First-principles data

r2SCAN meta-GGA gives In4BP5 (R3m) (remark: without LO-TO splitting) a highest optical phonon frequency at Γ of 711 cm^-1. HSE06+D3 predicts that BeS (P-3m1, no. 164) (on the lattice of BeSe) (remark: without LO-TO splitting) has a highest optical phonon frequency at Γ of 545 cm^-1. vdW-DF3-opt2 gives CrTa (Pm-3m, no. 221) (remark: without LO-TO splitting) a highest optical phonon frequency at Γ of 257 cm^-1. r2SCAN meta-GGA gives ZnPt$_2$Au (I-4m2, no. 119) (-1% biaxial strain in the (001) plane) (remark: without LO-TO splitting) a highest optical phonon frequency at Γ of 174 cm^-1. HISS predicts that Ta$_4$Ti (R-3m, no. 166) (-2.4% biaxial strain in the (0001) plane) (remark: without LO-TO splitting) has a highest optical phonon frequency at Γ of 194 cm^-1. r2SCAN meta-GGA gives CdAs$_2$ (I4$_1$22, no. 98) (+1.6% uniaxial strain along [001]) (remark: without LO-TO splitting) a highest optical phonon frequency at Γ of 254 cm^-1. r²SCAN+rVV10 predicts that NbF$_4$ (I4/mmm, no. 139) (remark: without LO-TO splitting) has a highest optical phonon frequency at Γ of 629 cm^-1. In the lab, GeO2 (P3121) shows a highest zone-centre phonon of 960 cm⁻¹ (Raman). HSE06 hybrid DFT predicts that α-quartz GeO$_2$ (remark: without LO-TO splitting) has a highest optical phonon frequency at Γ of 972 cm^-1. MACE-MPA-0 (machine-learned potential) gives Sn$_3$GeSi (R3m, no. 160) (+5.4% shear strain between [1-100] and [0001]) (remark: without LO-TO splitting) a highest optical phonon frequency at Γ of 300 cm^-1. rVV10 predicts that MoZrSeTe$_3$ (P3m1, no. 156) (remark: without LO-TO splitting) has a highest optical phonon frequency at Γ of 252 cm^-1. r2SCAN meta-GGA predicts that Pb2Ge3C (Cm) (at 4 GPa) (remark: without LO-TO splitting) has a highest optical phonon frequency at Γ of 639 cm^-1. PET-MAD-S 1.6 (machine-learned potential) predicts that FrCu3S2 (P-3m1) (remark: doubtful: it relaxed to a cell whose proportions differ from the given one's by over 8%; without LO-TO splitting) has a highest optical phonon frequency at Γ of 400 cm^-1. In the lab, AuLiC2 (P-6m2) shows a highest zone-centre phonon of 1998 cm⁻¹ (Raman). SOGGA predicts that AuLiC$_2$ (P-6m2, no. 187) (remark: without LO-TO splitting) has a highest optical phonon frequency at Γ of 2001 cm^-1. DFT (PBEsol) gives Ta$_7$Ni (P4/mmm, no. 123) (remark: without LO-TO splitting) a highest optical phonon frequency at Γ of 195 cm^-1. DFT (PBEsol) gives V2Pb (I4/mmm) (on the lattice of Ta2Pb) (remark: without LO-TO splitting) a highest optical phonon frequency at Γ of 186 cm^-1. SevenNet-l3i5 (machine-learned potential) predicts that CdPb$_4$S$_4$Se (R3m, no. 160) (remark: without LO-TO splitting) has a highest optical phonon frequency at Γ of 236 cm^-1. r2SCAN meta-GGA gives Zn$_7$CdS$_8$ (P3m1, no. 156) (remark: without LO-TO splitting) a highest optical phonon frequency at Γ of 348 cm^-1. MACE-MPA-0 (machine-learned potential) gives Na$_2$CsH$_3$ (Immm, no. 71) (remark: without LO-TO splitting) a highest optical phonon frequency at Γ of 901 cm^-1. DFT (PBEsol) gives InAl2NAs2 (P3m1) (-0.5% biaxial strain in the (0001) plane) (remark: without LO-TO splitting) a highest optical phonon frequency at Γ of 672 cm^-1. DFT (PBEsol) gives Y2In (P63/mmc) (+2.4% uniaxial strain along [1-100], other dimensions held) (remark: without LO-TO splitting) a highest optical phonon frequency at Γ of 161 cm^-1. r2SCAN meta-GGA gives GeSi$_6$C (R3m, no. 160) (remark: without LO-TO splitting) a highest optical phonon frequency at Γ of 743 cm^-1. DFT (PBEsol) gives CuRbCs$_4$O$_2$Se (P4/mmm, no. 123) (remark: without LO-TO splitting) a highest optical phonon frequency at Γ of 617 cm^-1. DFT (PBEsol) gives CsGaTe2 (P42/m) (remark: without LO-TO splitting) a highest optical phonon frequency at Γ of 235 cm^-1. DFT (PBEsol) predicts that AlZr$_2$Ti (I4/mmm, no. 139) (remark: without LO-TO splitting) has a highest optical phonon frequency at Γ of 275 cm^-1. r2SCAN meta-GGA gives CsKS (P42/mmc) (remark: without LO-TO splitting) a highest optical phonon frequency at Γ of 179 cm^-1. r2SCAN meta-GGA predicts that AuGeTe4 (C2/m) (+2.4% biaxial strain in the (010) plane, other dimensions held) (remark: without LO-TO splitting) has a highest optical phonon frequency at Γ of 160 cm^-1. rVV10 gives SnGaAlI$_6$ (R3, no. 146) (remark: without LO-TO splitting) a highest optical phonon frequency at Γ of 348 cm^-1. HSE06+D3 gives TeAsCl (P6$_3$mc, no. 186) (-2.4% uniaxial strain along [1-100]) (remark: without LO-TO splitting) a highest optical phonon frequency at Γ of 273 cm^-1. r2SCAN meta-GGA gives In4NPAs2 (P-42m) (remark: without LO-TO splitting) a highest optical phonon frequency at Γ of 421 cm^-1. r²SCAN+D3(BJ) predicts that Pt$_2$ZrS$_2$Se$_4$ (P3m1, no. 156) (+3% shear strain between [11-20] and [1-100]) (remark: without LO-TO splitting) has a highest optical phonon frequency at Γ of 326 cm^-1. PET-OMAD-S (machine-learned potential) predicts that MgSnPbTe3 (Imm2) (remark: without LO-TO splitting) has a highest optical phonon frequency at Γ of 184 cm^-1. PET-OMat-S (machine-learned potential) predicts that chalcopyrite SnZnP$_2$ (I-42d, no. 122) (remark: without LO-TO splitting) has a highest optical phonon frequency at Γ of 342 cm^-1.